DFT results

Crystal & Space group & measured & Functional & Result \\
\hline
MnPd$_{6}$Ta & P4/mmm, tetragonal & - & r2SCAN+SOC & magnetization M 0.6 μ_B/atom \\
NaO2I & C2/c & - & HSE06 & conduction-band effective mass 0.48 mₑ \\
lithium metagermanate & Imm2, orthorhombic & Li2GeO3 (Cmc21): volume 10.66 Å³/atom (diffraction) & MACE-MPA-0 (machine-learned potential) & V/N 11 Å³/atom \\
C$_{2}$OsU$_{2}$ & I4/mmm, tetragonal & - & GGA-PBEsol & magnetization M 0.0 μ_B/atom \\